{"compound": "LiPtH", "space_group": "P4/mmm", "method": "BEEF-vdW", "V/N [Å³/atom]": 10}
{"compound": "Zn2STe", "space_group": "P-4m2", "system": "+0.8% uniaxial strain along [001]", "method": "DFT-LDA", "V/N [Å³/atom]": 23}
{"compound": "Pd5Sn7", "space_group": "I4mm", "system": "-4.5% strain applied along the [100] axis", "method": "r2SCAN meta-GGA", "V/N [Å³/atom]": 21}
{"compound": "tungsten telluride (WTe2)", "space_group": "R3m", "method": "r2SCAN+rVV10", "V/N [Å³/atom]": 26}
{"compound": "MoCr2Al", "space_group": "Fm-3m", "method": "r2SCAN meta-GGA", "remark": "doubtful", "V/N [Å³/atom]": 14}
{"compound": "tin monotelluride (SnTe)", "space_group": "Pnma", "method": "DFT-LDA", "V/N [Å³/atom]": 30, "expt.": "SnTe (Fm-3m): volume = 31.11 Å³/atom (diffraction)"}
{"compound": "In2IClBr4", "space_group": "P1", "method": "rVV10", "V/N [Å³/atom]": 33}
{"compound": "VS", "space_group": "Pnma", "method": "MS0", "V/N [Å³/atom]": 14, "expt.": "volume = 14.11 Å³/atom (diffraction)"}
{"compound": "cobalt monoboride (CoB)", "space_group": "Pnma", "method": "r2SCAN+rVV10", "V/N [Å³/atom]": 8, "expt.": "volume = 7.86 Å³/atom (diffraction)"}
{"compound": "Hf2ZrTe4SSe", "space_group": "Cm", "method": "rVV10", "V/N [Å³/atom]": 29}
{"compound": "Ga2Al3P4As", "space_group": "Imm2", "system": "at 8 GPa", "method": "GFN1-xTB (tight binding)", "V/N [Å³/atom]": 20}
{"compound": "LaTaSbO", "space_group": "P4/nmm", "method": "DFT (PBEsol)", "V/N [Å³/atom]": 21}
{"compound": "NbW", "space_group": "Cmmm", "system": "at 10 GPa", "method": "DFT (PBEsol)", "V/N [Å³/atom]": 16}
{"compound": "Zr2Au4ZnAl", "space_group": "P-3m1", "method": "DFT (PBEsol)", "V/N [Å³/atom]": 18}
{"compound": "TiSTe", "space_group": "P-3m1", "system": "(0001) plane strained biaxially by -1.5%", "method": "r2SCAN+rVV10", "V/N [Å³/atom]": 22}
{"compound": "Pb3Zr2TiO9", "space_group": "P3m1", "method": "r2SCAN meta-GGA", "V/N [Å³/atom]": 14}
{"compound": "ZrRu2Sb", "space_group": "P4/mmm", "method": "PET-MAD-S 1.6 (machine-learned potential)", "V/N [Å³/atom]": 17}
{"compound": "Al2PAs", "space_group": "P3m1", "system": "-1.5% strain applied along the [0001] axis", "method": "GFN1-xTB (tight binding)", "V/N [Å³/atom]": 21}
{"compound": "CdZnSSe", "space_group": "P3m1", "system": "-2.4% biaxial strain in the (0001) plane", "method": "HSE06 hybrid DFT", "V/N [Å³/atom]": 24}
{"compound": "CdAs2", "space_group": "Pna21", "method": "PET-OMAD-S (machine-learned potential)", "V/N [Å³/atom]": 27}
{"compound": "wadsleyite-type zinc silicate", "method": "PET-OMAD-S (machine-learned potential)", "V/N [Å³/atom]": 10, "expt.": "volume = 9.90 Å³/atom (diffraction)"}
{"compound": "SrRuCdH6", "space_group": "R3m", "method": "r2SCAN+D3(BJ)+SOC", "V/N [Å³/atom]": 11}
{"compound": "HfSSe", "space_group": "P3m1", "system": "(0001) plane strained biaxially by +1%", "method": "PET-OMAD-S+D3(BJ) (machine-learned potential)", "V/N [Å³/atom]": 22}
{"compound": "NbMn4In", "space_group": "F-43m", "method": "HSE06 hybrid DFT", "V/N [Å³/atom]": 18}